{"compound": "ordered ZnS₀.₅Se₀.₅", "space_group": "I-42d", "system": "(110) biaxial strain, ε = -1%", "method": "DFT-HSE06", "unit-cell parameter a [Å]": 5.557, "c-axis length [Å]": 11.00, "mass density [g/cm3]": 4.728, "nearest-neighbor distance averaged over all atoms [Å]": 2.370, "shortest Zn–neighbor distance in the first coordination shell [Å]": 2.344, "first-shell Zn bond distance (max.) [Å]": 2.456}
{"compound": "ZrSe2", "space_group": "R-3m", "system": "at 2 GPa", "method": "r²SCAN+D3(BJ)", "unit-cell parameter a [Å]": 3.752, "c-axis length [Å]": 18.32, "mass density [g/cm3]": 5.557, "nearest-neighbor distance averaged over all atoms [Å]": 2.675, "shortest Zr–neighbor distance in the first coordination shell [Å]": 2.675, "first-shell Zr bond distance (max.) [Å]": 2.675, "lab value": "ZrSe2 (hexagonal, P-3m1) at ambient pressure: density = 5.48 g/cm³"}
{"compound": "wurtzite MgTe", "system": "(0001) biaxial strain, ε = +3%", "method": "DFT-r2SCAN", "unit-cell parameter a [Å]": 4.710, "c-axis length [Å]": 7.269, "mass density [g/cm3]": 3.612, "nearest-neighbor distance averaged over all atoms [Å]": 2.811, "shortest Te–neighbor distance in the first coordination shell [Å]": 2.811, "first-shell Te bond distance (max.) [Å]": 2.841, "lab value": "unstrained MgTe (wurtzite, P63mc): a = 4.54, c = 7.39 Å (298 K), density = 3.85 g/cm³"}
{"compound": "AlBAs₂", "space_group": "R3m", "system": "-1% [1-100] uniaxial strain", "method": "DFT-r2SCAN", "unit-cell parameter a [Å]": 3.669, "c-axis length [Å]": 18.60, "mass density [g/cm3]": 4.284, "nearest-neighbor distance averaged over all atoms [Å]": 2.178, "shortest As–neighbor distance in the first coordination shell [Å]": 2.076, "first-shell As bond distance (max.) [Å]": 2.461}
{"compound": "LaNiCuGa", "space_group": "R3m", "method": "DFT-r2SCAN", "unit-cell parameter a [Å]": 4.219, "c-axis length [Å]": 14.73, "mass density [g/cm3]": 7.259, "nearest-neighbor distance averaged over all atoms [Å]": 2.550}
{"compound": "WCdBa₂O₆", "space_group": "I4/m", "system": "at p = 2 GPa", "method": "DFT-HSE06", "unit-cell parameter a [Å]": 5.856, "c-axis length [Å]": 8.361, "mass density [g/cm3]": 7.723, "nearest-neighbor distance averaged over all atoms [Å]": 2.119, "shortest Cd–neighbor distance in the first coordination shell [Å]": 2.262, "first-shell Cd bond distance (max.) [Å]": 2.269}
{"compound": "AuInSb₂", "space_group": "Cmmm", "method": "DFT-r2SCAN", "unit-cell parameter a [Å]": 5.979, "b-axis length [Å]": 8.309, "c-axis length [Å]": 4.217, "mass density [g/cm3]": 8.803, "nearest-neighbor distance averaged over all atoms [Å]": 2.824}
{"compound": "CuSrF₄", "space_group": "I4/mcm", "method": "DFT-r2SCAN", "unit-cell parameter a [Å]": 5.659, "c-axis length [Å]": 10.59, "mass density [g/cm3]": 4.447, "nearest-neighbor distance averaged over all atoms [Å]": 1.990, "lab value": "a = 5.643, c = 10.672 Å (diffraction)"}
{"compound": "ordered Sc₀.₇₅Al₀.₂₅N", "space_group": "Pm-3m", "method": "DFT-HSE06", "unit-cell parameter a [Å]": 4.411, "mass density [g/cm3]": 4.217, "nearest-neighbor distance averaged over all atoms [Å]": 2.205, "shortest N–neighbor distance in the first coordination shell [Å]": 2.205, "first-shell N bond distance (max.) [Å]": 2.205}
{"compound": "Ca₃SeC₃", "space_group": "P-6m2", "method": "DFT-HSE06", "unit-cell parameter a [Å]": 4.084, "c-axis length [Å]": 9.245, "mass density [g/cm3]": 2.925, "nearest-neighbor distance averaged over all atoms [Å]": 2.127, "shortest C–neighbor distance in the first coordination shell [Å]": 1.326, "first-shell C bond distance (max.) [Å]": 1.326}
{"compound": "ordered Si₀.₅Ge₀.₅", "space_group": "R-3m", "system": "(0001) biaxial strain, ε = +1.5%", "method": "DFT-r2SCAN", "unit-cell parameter a [Å]": 3.983, "c-axis length [Å]": 19.12, "mass density [g/cm3]": 3.820, "nearest-neighbor distance averaged over all atoms [Å]": 2.404, "shortest Ge–neighbor distance in the first coordination shell [Å]": 2.404, "first-shell Ge bond distance (max.) [Å]": 2.447}
{"compound": "GaGe₂Sb", "space_group": "I-42d", "system": "at p = 1.5 GPa", "method": "DFT-r2SCAN", "unit-cell parameter a [Å]": 5.870, "c-axis length [Å]": 11.79, "mass density [g/cm3]": 5.506, "nearest-neighbor distance averaged over all atoms [Å]": 2.499, "shortest Sb–neighbor distance in the first coordination shell [Å]": 2.650, "first-shell Sb bond distance (max.) [Å]": 2.650}
{"compound": "BaAs2P", "space_group": "C2/m", "method": "DFT-r2SCAN", "unit-cell parameter a [Å]": 11.89, "b-axis length [Å]": 7.992, "c-axis length [Å]": 4.983, "mass density [g/cm3]": 4.855, "nearest-neighbor distance averaged over all atoms [Å]": 2.538, "β (conventional cell) [degrees]": 113.1}
{"compound": "Pd", "space_group": "Fm-3m", "system": "+1.6% uniaxial strain along [111]", "method": "DFT-r2SCAN", "unit-cell parameter a [Å]": 3.916, "mass density [g/cm3]": 11.78, "nearest-neighbor distance averaged over all atoms [Å]": 2.749, "shortest Pd–neighbor distance in the first coordination shell [Å]": 2.749, "first-shell Pd bond distance (max.) [Å]": 2.788, "average transverse strain [%]": -0.529, "lab value": "unstrained Pd (Fm-3m): density = 12.02 g/cm³ (at STP); unstrained Pd (fcc, Fm-3m): a = 3.89 Å"}
{"compound": "FeB₂", "space_group": "Pnma", "method": "DFT-r2SCAN", "unit-cell parameter a [Å]": 4.788, "b-axis length [Å]": 4.776, "c-axis length [Å]": 3.714, "mass density [g/cm3]": 6.058, "nearest-neighbor distance averaged over all atoms [Å]": 1.826, "shortest B–neighbor distance in the first coordination shell [Å]": 1.731}
{"compound": "Cd3Zn3SeTe5", "space_group": "P3m1", "method": "DFT-HSE06", "unit-cell parameter a [Å]": 4.430, "c-axis length [Å]": 21.98, "mass density [g/cm3]": 5.559, "nearest-neighbor distance averaged over all atoms [Å]": 2.686, "shortest Se–neighbor distance in the first coordination shell [Å]": 2.476, "first-shell Se bond distance (max.) [Å]": 2.642}
{"compound": "ordered CdS₀.₂Te₀.₈", "space_group": "I-4m2", "method": "DFT-r2SCAN", "unit-cell parameter a [Å]": 4.556, "c-axis length [Å]": 31.85, "mass density [g/cm3]": 5.549, "nearest-neighbor distance averaged over all atoms [Å]": 2.761}
{"compound": "ordered GeS₀.₅Te₀.₅", "space_group": "Cm", "method": "DFT-PBEsol", "unit-cell parameter a [Å]": 7.140, "b-axis length [Å]": 3.980, "c-axis length [Å]": 6.799, "mass density [g/cm3]": 5.553, "nearest-neighbor distance averaged over all atoms [Å]": 2.588, "β (conventional cell) [degrees]": 109.3}
{"compound": "La₂Se₃", "space_group": "R-3c", "method": "DFT-r2SCAN", "unit-cell parameter a [Å]": 7.641, "c-axis length [Å]": 19.98, "mass density [g/cm3]": 5.075, "nearest-neighbor distance averaged over all atoms [Å]": 2.985, "lab value": "La2Se3 (I-43d): density = 6.32 g/cm³"}
{"compound": "zinc-blende CdSe", "space_group": "F-43m", "method": "DFT-r2SCAN", "unit-cell parameter a [Å]": 6.143, "mass density [g/cm3]": 5.484, "nearest-neighbor distance averaged over all atoms [Å]": 2.660, "average distance d_avg from Se to the 4 nearest atoms [Å]": 2.660, "lab value": "a = 6.05 Å (cubic, 300 K), density = 5.74 g/cm³ (zincblende, 300 K)"}
{"compound": "Zn₃MnTe₄", "space_group": "P-42m", "method": "DFT-HSE06", "unit-cell parameter a [Å]": 6.209, "c-axis length [Å]": 6.206, "mass density [g/cm3]": 5.285, "nearest-neighbor distance averaged over all atoms [Å]": 2.680, "shortest Zn–neighbor distance in the first coordination shell [Å]": 2.671, "first-shell Zn bond distance (max.) [Å]": 2.672}
{"compound": "Pt₂CoHf", "space_group": "P4/mmm", "method": "DFT-r2SCAN", "unit-cell parameter a [Å]": 3.909, "c-axis length [Å]": 3.944, "mass density [g/cm3]": 17.29, "nearest-neighbor distance averaged over all atoms [Å]": 2.764, "average distance d_avg from Co to the 12 nearest atoms [Å]": 2.772}
{"compound": "In2AlP3", "space_group": "Imm2", "method": "DFT-r2SCAN", "unit-cell parameter a [Å]": 4.068, "b-axis length [Å]": 12.21, "c-axis length [Å]": 5.760, "mass density [g/cm3]": 4.058, "nearest-neighbor distance averaged over all atoms [Å]": 2.430}
{"compound": "Cs2AgAs", "space_group": "Cmcm", "system": "+1.5% biaxial strain in the (001) plane", "method": "DFT-r2SCAN", "unit-cell parameter a [Å]": 11.35, "b-axis length [Å]": 8.308, "c-axis length [Å]": 6.379, "mass density [g/cm3]": 4.956, "nearest-neighbor distance averaged over all atoms [Å]": 3.188, "shortest Ag–neighbor distance in the first coordination shell [Å]": 2.546}
{"compound": "ordered Sc₀.₅Al₀.₅N", "space_group": "I4₁/amd", "method": "DFT-HSE06", "unit-cell parameter a [Å]": 4.364, "c-axis length [Å]": 8.349, "mass density [g/cm3]": 4.176, "nearest-neighbor distance averaged over all atoms [Å]": 2.033, "shortest Sc–neighbor distance in the first coordination shell [Å]": 2.184, "first-shell Sc bond distance (max.) [Å]": 2.193}
{"compound": "ZrHfN₂O", "space_group": "I4mm", "system": "at p = 6 GPa", "method": "DFT-r2SCAN", "unit-cell parameter a [Å]": 3.946, "c-axis length [Å]": 10.88, "mass density [g/cm3]": 6.151, "nearest-neighbor distance averaged over all atoms [Å]": 2.005, "shortest O–neighbor distance in the first coordination shell [Å]": 1.925, "first-shell O bond distance (max.) [Å]": 1.943}
{"compound": "Au2MgSiTe4", "space_group": "I-4", "method": "DFT-PBEsol", "unit-cell parameter a [Å]": 6.199, "c-axis length [Å]": 12.45, "mass density [g/cm3]": 6.642, "nearest-neighbor distance averaged over all atoms [Å]": 2.623}
{"compound": "AlB₃P₄", "space_group": "Cm", "system": "(010) biaxial strain, ε = +0.8%", "method": "DFT-r2SCAN", "unit-cell parameter a [Å]": 11.31, "b-axis length [Å]": 3.338, "c-axis length [Å]": 5.967, "mass density [g/cm3]": 2.739, "nearest-neighbor distance averaged over all atoms [Å]": 2.023, "shortest P–neighbor distance in the first coordination shell [Å]": 1.949}
{"compound": "AgK₃O₂", "space_group": "Ibam", "method": "DFT-HSE06", "unit-cell parameter a [Å]": 6.069, "b-axis length [Å]": 11.97, "c-axis length [Å]": 6.885, "mass density [g/cm3]": 3.414, "nearest-neighbor distance averaged over all atoms [Å]": 2.381, "lab value": "AgK3O2 (P212121): density = 3.45 g/cm³ (single crystal)"}
{"compound": "PdCs₂H₂", "space_group": "I4/mmm", "method": "DFT-HSE06", "unit-cell parameter a [Å]": 4.543, "c-axis length [Å]": 13.48, "mass density [g/cm3]": 4.466, "nearest-neighbor distance averaged over all atoms [Å]": 2.294}
{"compound": "Mo₃Ti₃Ge₂Si", "space_group": "P-62m", "method": "DFT-r2SCAN", "unit-cell parameter a [Å]": 6.993, "c-axis length [Å]": 3.273, "mass density [g/cm3]": 7.245, "nearest-neighbor distance averaged over all atoms [Å]": 2.562, "shortest Ge–neighbor distance in the first coordination shell [Å]": 2.624, "first-shell Ge bond distance (max.) [Å]": 2.727}
{"compound": "Al₃ZnSc₂", "space_group": "Pmm2", "method": "DFT-r2SCAN", "unit-cell parameter a [Å]": 3.195, "b-axis length [Å]": 4.418, "c-axis length [Å]": 7.626, "mass density [g/cm3]": 3.644, "nearest-neighbor distance averaged over all atoms [Å]": 2.681}